Yb5Fe4Al17Si6 (P4/mmm): calculated and measured properties

Volume
- calculated, DFT-r2SCAN: 16.22 Å³/atom
- experiment: 16.50 Å³/atom (296 K, diffraction)